Computed values

MgSc2SnO6 [R3, No. 146], at 12 GPa
functional: DD-r2SCANH
calculated minimum direct band gap: 7.249 eV

BaF2 [P-62m]
functional: LAK
calculated minimum direct band gap: 7.047 eV
observed: BaF2 (Fm-3m): smallest direct gap = 11.0 eV (far-UV reflectance)

TiVMoTe6 [Cm, No. 8]
functional: r2SCAN+rVV10
near-Fermi-level density of states (DOS, window half-width ≈ 0.4 eV): 0.531 states/eV per atom
largest normal-mode wavenumber at the simulation cell's Brillouin-zone center: 296.8 cm-1

ZrTa2Ru [P4mm, No. 99]
functional: DFT (PBEsol)
formation energy per atom: -0.24 eV atom⁻¹

AgZnAsSe4 [I-4, No. 82]
functional: r2SCAN meta-GGA
remark: doubtful
m_h* (harmonic average over directions): 0.296 m_0

Ag3AuSn2 [P-3m1, No. 164]
functional: DFT-LDA
volume: 19.0 A^3/atom

Pt3Ni2Au [P4/mmm, No. 123], at 7.5 GPa
functional: SevenNet-0 (machine-learned potential)
remark: without LO-TO splitting
highest Γ-point phonon frequency: 231 cm-1

chalcopyrite-type zinc germanium phosphide, +2.25% shear strain between [100] and [001]
functional: r2SCAN meta-GGA
low-frequency dielectric constant: 12.2
observed: unstrained ZnGeP2 (chalcopyrite, I-42d): static permittivity = 11.48

MoNiAl2 [Fm-3m, No. 225]
functional: AM05
bulk elastic modulus: 171 GPa

ZrOsGe [P-62m, No. 189]
functional: DFT (PBEsol)
formation energy per atom: -0.67 eV atom⁻¹

Au2RuBr6 [R-3, No. 148]
functional: TM
net magnetic moment μ: 0.19 μB per atom

La2AgIn3 [P3m1, No. 156], at 3 GPa
functional: r2SCAN meta-GGA
remark: without LO-TO splitting
highest Γ-point phonon frequency: 164 cm-1

LiVCoAl [F-43m, No. 216], +2.4% biaxial strain in the (001) plane, other dimensions held
functional: DFT (PBEsol)
wavenumber of the lowest-lying optical phonon at the Brillouin zone centre (negative if imaginary): 215.8 cm-1

Mg2GaBiO6 [R3], -3% biaxial strain in the (10-10) plane
functional: PBEsol0
volume: 10.3 A^3/atom

B3AlPSb3 [R3m, No. 160]
functional: DFT (PBEsol)
volume: 18.4 A^3/atom

NiCu2Pt [P4/mmm, No. 123]
functional: r2SCAN meta-GGA
near-Fermi-level density of states (DOS, window half-width ≈ 0.2 eV): 1.070 states/eV per atom
average Fermi velocity: 3.061 10⁵ m/s
VRH shear modulus G: 64.41 GPa
aggregate Young's modulus Y (VRH): 174.8 GPa
C11: 254.3 GPa
C12: 183.5 GPa

ordered Sr0.25Ca0.75Se2 [P2, No. 3]
functional: DFT (PBEsol)
volume: 25.6 A^3/atom

Ni2RhAl [P4/mmm, No. 123], on the lattice of Pt2RhAl
functional: HISS
wavenumber of the lowest-lying optical phonon at the Brillouin zone centre (negative if imaginary): 141.4 cm-1

InGaCdO4 [R3m, No. 160], on the lattice of InGaZnO4
functional: DFT (PBEsol)
calculated VBM–CBM gap: 1.05 eV

Mg2ScPd3 [P4/mmm, No. 123]
functional: SG4
volume: 16.3 A^3/atom

purple plague (AuAl2) [Fm-3m], -1.5% biaxial strain in the (111) plane, other dimensions held
functional: r2SCAN-L
calculated VBM–CBM gap: 0.00 eV
observed: unstrained AuAl2 (Fm-3m): band gap = 0 eV (a metal, no gap)

YCu4Ga2 [I4/mmm]
functional: r2SCAN+SOC
volume: 14.6 A^3/atom

TiAgB [Cmcm, No. 63], +2.4% biaxial strain in the (100) plane
functional: MACE-MPA-0 (machine-learned potential)
strain-induced change in total energy: 9.785 meV per atom
avg. in-plane stress (+ = tension): 4.907 GPa

Cd5HgSe4Te2 [P3m1, No. 156], +4.5% uniaxial strain along [11-20], other dimensions held
functional: DFT (PBEsol)
strain-induced change in total energy: 11.85 meV per atom
uniaxial stress (+ tensile, − compressive): 2.747 GPa